Simulation summary

copper tin oxide (CuSn<sub>2</sub>O<sub>3</sub>) (P-1, #2) by r2SCAN+rVV10 -> atomic volume 13.2 Å³/atom
CaSO<sub>4</sub> (Cm, #8) by DD-r2SCANH -> calculated energy gap 9.93 eV
CrPoI (P-3m1, #164) by r2SCAN+rVV10 -> net spin moment 0.00 μB per atom
CuNi3O6 (Cmmm), (120) surface by r2SCAN meta-GGA (remark: perhaps lowered by a distortion) -> E<sub>surf</sub> 1.54 J/m^2
strontium silver fluoride (SrAg<sub>2</sub>F<sub>4</sub>) (I4/mcm, #140) by r2SCAN+rVV10 -> net spin moment 0.00 μB per atom
SiONH (P-62c, #190) by r2SCAN+rVV10 -> atomic volume 12.3 Å³/atom
trilayer nickelate Ni<sub>3</sub>La<sub>4</sub>O<sub>8</sub> by r2SCAN+U -> atomic volume 13.9 Å³/atom [experiment: volume 13.72 Å³/atom (diffraction)]
manganese oxide (Mn<sub>2</sub>O<sub>3</sub>) (C2/c, #15) by r2SCAN+U -> atomic volume 10.4 Å³/atom [experiment: Mn2O3 (Ia-3): volume 10.45 Å³/atom (diffraction)]
Cu5O4 (P-1) by HSE06 hybrid DFT -> calculated energy gap 1.80 eV
ZrAu<sub>2</sub>Al<sub>2</sub> intermetallic (I4/mmm, #139) by r2SCAN meta-GGA -> net spin moment 0.00 μB per atom
LaNdMn2As2Te2 (P3m1) by r2SCAN+rVV10 -> density 5.77 g/cm^3, E<sub>compound</sub> − E<sub>competing</sub> phases 127 meV/atom
Fe4NiPd3 (I4/mmm), double counting: fixed, bands: r2scan, kelvin: 600 by r2SCAN+DMFT at 600 K with a fixed double counting, paramagnetic -> charge gap of the paramagnetic DMFT solution 0.0 eV, largest long-lived local moment along one axis in paramagnetic DMFT 2.59 Bohr magnetons, largest equal-time local moment along one axis in DMFT 2.80 Bohr magnetons